Calculated properties

- monoclinic ordered Al0.75Ga0.25As (Cm): PBEsol+D3 formation energy from the elements -0.4 eV atom⁻¹
- body-centered tetragonal indium(101) surface, film 16.2 angstroms in thickness: PBE WF 3.6 eV [measured: In (I4/mmm): work function 4.12 eV]